When a (111) slab of alpha-CaF2 (12.5 Å thick film) is calculated with DFT (PBEsol), the theoretical electronic band gap is 6.81 eV. In experiments on bulk CaF2 (Fm-3m), the band gap is 11.92 eV.

When a (11-20) slab of trigonal Ga2PAs (P3m1) (4.0 Å thick film) is calculated with DFT (PBE), the theoretical electronic band gap is 1.89 eV. Experimentally, bulk Ga2PAs (alloy, F-43m) has a band gap of 2.0 eV (300 K).